Compound; Space group; System; Method; Remark; Computed bandgap [eV]; experiment
Nb4InC2P; #187; -; HSE; -; 0.00; -
Al5N4As; I-4m2; -; GGA-PBEsol; -; 0.00; -
RhCu2Al3; #164; -; HSE03+SOC; -; 0.00; -
Mg2Cd2ZnSe5; #44; on the lattice of Mg2Cd2ZnS5; HSE; -; 2.85; -
NbVF6; I4/mmm; +4.5% biaxial strain in the (001) plane, other dimensions held; HSE; doubtful; 2.28; -
CdGa4Bi4Se; #160; -; M08-SO; doubtful: the k-points may have missed a band edge, or a crossing of bands; 0.99; -
Li4Cl3Br; Pm-3m; -1.2% biaxial strain in the (001) plane; HSE; -; 7.33; -
ZnIn2TiO6; #146; -1.5% uniaxial strain along [0001]; SCAN+rVV10; -; 2.82; -
MgZnS2; I-42d; +3% uniaxial strain along [110], other dimensions held; GGA-PBEsol; -; 2.48; -
Ta2W2S7Se; #156; -; HSE06+D3(BJ); -; 0.00; -
ordered Ga0.75Al0.25P; #215; -; HSE; -; 2.31; -
RbCl; R3m; -; GGA-PBEsol; -; 4.75; RbCl (Fm-3m): band gap = 8.5 eV
Cu2IrAg; P4/mmm; -; HSE03; -; 0.00; -
MgZn2CdTe4; #6; -; r²SCAN; -; 1.80; -
RuGe2; #12; -1% uniaxial strain along [100]; HSE; doubtful; 0.21; -
YZnSbO; #129; -; AM05; -; 0.26; -